DFT results

At the PET-OMat-S (machine-learned potential) level, Ca2ZnN2 (space group No. 139) shows a formation energy of -0.76 eV/atom. Measurements on Ca2ZnN2 (I4/mmm) find a formation enthalpy of -379 kJ/mol (298 K, calorimetry). According to DFT (r2SCAN), GaScAl2O6 (space group No. 44) has a calculated widest gap near the Fermi level of 3.342 eV and a calculated gap between filled and empty levels of 3.342 eV. According to PBE+D3(BJ), the point defect Cu_{Zn} in ZnSnPAs (space group No. 25) (1 of 8 replaced) has a calculated gap between filled and empty levels of 0.000 eV. At the DFT-PBEsol level, L10 PdNi shows a longitudinal speed of sound in a polycrystal of 5.406 km/s, a transverse speed of sound in a polycrystal of 2.739 km/s and an elastic Debye temperature of 392.9 K. According to PBE0, LiGeNbO5 (space group No. 62) has a calculated band gap of 5.84 eV. At the DFT-PBEsol level, the (110) surface of cubic BAs (space group F-43m) (6.8 Å film) shows an ionization energy of 5.25 eV. At the PET-OMat-S (machine-learned potential) level, the HfTi(100) surface (space group No. 5) (6.6 Å thick) shows a surface energy of 1.84 J/m2. According to optB88-vdW, the point defect Cu_{Pd} in Cs4PdPtC4 (space group No. 164) (1 of 4 replaced) (remark: doubtful) has a net spin moment of the cell of 0.500 μB and a largest spin moment on one atom of 0.108 μB. At the WC level, the (010) surface of Fe3Ni (space group Cmmm) (5.8 Å film) shows a density of states within about 0.2 eV of the Fermi level of 0.925 states/eV per atom, a spin polarisation near the Fermi level of -52.67 % and a largest spin moment on one atom of 2.770 μB. At the DFT-PBE level, the GeSnO4(010) surface (space group No. 65) (6.6 Å thick) shows a mean distance to the nearest neighbour of 1.946 Å, a distance between the film's outermost nuclei of 6.101 Å and a shortest distance between two atoms of 1.859 Å. At the r²SCAN+SOC level, TiTa3C3 (space group No. 160) (remark: doubtful: it includes the strain energy of another functional's geometry) shows a formation energy of -0.77 eV/atom. According to DFT-PBE, the point defect Co_{Ir} in IrCuAl2 (space group No. 186) (1 of 8 replaced) (remark: doubtful: it includes the strain energy of another functional's geometry) has a substitution energy of 1.01 eV.